DFT results

Crystal & Space group & System & Method & V/N [Å³ per atom] & measured \\
\hline
PtSn2Nb2S10 & P-3m1 & at 4 GPa & r²SCAN+D3(BJ) & 19.1 & - \\
NiAs-type TiTe & - & at 4.5 GPa & DFT (r2SCAN) & 20.4 & TiTe (P63/mmc) at ambient pressure: volume 20.34 Å³/atom (diffraction) \\
Ti2GaAl3 & R-3m, No. 166 & - & hybrid DFT (HSE06) & 15.6 & - \\
LiIrSi2O6 & R3, No. 146 & - & DFT (PBEsol) & 8.6 & - \\